Simulation summary

According to r2SCAN+U, Fe1 K1 O2 [Pna2<sub>1</sub>] has a G-modulus of 18 GPa and a Young's modulus (Y) of 46 GPa.
According to r²SCAN, ThMn12-type TiBe<sub>12</sub> has a net spin moment of 0.00 μ_B/atom.
According to r2SCAN+rVV10, Ru1 Se6 Sn2 [C2/m] (no spin) has a calculated band gap of 0.00 eV.
At the r²SCAN level, Ba2 Ca1 Mn1 Se4 [P2<sub>1</sub>/m] shows a crystallographic density D<sub>x</sub> of 4.81 g/cm³, an E<sub>hull</sub> (compound itself excluded from the hull) of 12 meV per atom and a cohesive energy of 4.46 eV per atom.
At the r2SCAN+rVV10 level, Bi2AlO5 [P-1] shows a formation energy from the elements of -1.87 eV per atom.
According to r2SCAN+rVV10, the (210) surface of As4Te4 [P21/c] has a γ<sub>surf</sub> of 0.21 J m⁻².
At the r2SCAN+rVV10 level, Ti3S4F [P21/c] shows a maximum atomic magnetic moment μ<sub>max</sub> of 0.62 μB and a spontaneous magnetization of 0.00 T.
According to r²SCAN, Ga2 Mg10 O20 Ti1 V2 [P1] (no spin) has a mean atomic volume of 10.7 A^3/atom.
At the r2SCAN+rVV10 level, In2 Sb1 Se5 [C2/m] shows a formation energy from the elements of -0.41 eV per atom.
At the r2SCAN+U level, LuNiO3 [Pnma] shows a maximum atomic magnetic moment μ<sub>max</sub> of 1.14 μB, a spontaneous magnetization of 0.23 T, a magnitude of the spin polarisation P at the Fermi energy of 100 % and an E(lowest non-FM order) − E(FM) of 30 meV per magnetic atom. When it is measured, the ordered moment is 1.4 μB (for Ni, the larger of two Ni sites' moments, at 2 K, by neutron diffraction, on a powder).
At the r2SCAN+U level, InCr2W2O3F9 [R32] shows a mean atomic volume of 13.4 A^3/atom.
According to r²SCAN, Ga1 Sb2 V5 (321) [I4/mcm] (remark: may be polar) has a γ<sub>surf</sub> of 1.43 J m⁻².
According to r²SCAN, the (210) surface of BiNbReO6 [Pna21] has a γ<sub>surf</sub> of 1.00 J m⁻².
At the HSE level, B1 MgTe shows a calculated minimum vertical gap between the valence and conduction bands of 3.10 eV. Measurements on MgTe (F-43m) find a band gap of 3.5 eV (quoted in the Experimental column of Table 1).
According to r²SCAN, N6 Ti4 Y1 [Cmcm] has a mean atomic volume of 10.5 A^3/atom.
According to HSE, TlFeO(CO3) [Pca21] has a mean atomic volume of 15.0 A^3/atom.
According to r²SCAN, LaCmAu<sub>2</sub> [Pmmn] has a maximum atomic magnetic moment μ<sub>max</sub> of 6.92 μB, a spontaneous magnetization of 0.00 T, a magnitude of the spin polarisation P at the Fermi energy of 0.00 % and an E(lowest non-FM order) − E(FM) of -28 meV per magnetic atom.
According to r²SCAN, Fe5 Mn2 (10-1) [P-1] has an electron work function of 3.80 eV.
According to r2SCAN+U, Cu3 In1 O6 [Cmmm] has a net spin moment of 0.00 μ_B/atom.
At the r²SCAN level, F6 Nb1 Zn1 [P4<sub>2</sub>nm] shows a mean atomic volume of 13.9 A^3/atom.
At the r²SCAN level, the (10-13) surface of Ta2NbMn3 [P-3m1] (no spin) shows an electron work function of 4.29 eV.
At the r²SCAN level, Ge1 Y4 [I4<sub>1</sub>/amd] shows a maximum atomic magnetic moment μ<sub>max</sub> of 0.16 μB, a spontaneous magnetization of 0.00 T, a magnitude of the spin polarisation P at the Fermi energy of 0.00 % and an E(lowest non-FM order) − E(FM) of -5 meV per magnetic atom.
At the r²SCAN level, Lu4 O5 [P-3] shows a crystallographic density D<sub>x</sub> of 9.60 g/cm³, an E<sub>hull</sub> (compound itself excluded from the hull) of 87 meV per atom, a cohesive energy of 6.99 eV per atom and a density of states at the Fermi level of 0.09 per eV per atom.
At the r²SCAN level, the (24-1) surface of Fe7As17 [C2/m] shows an electron work function of 4.98 eV.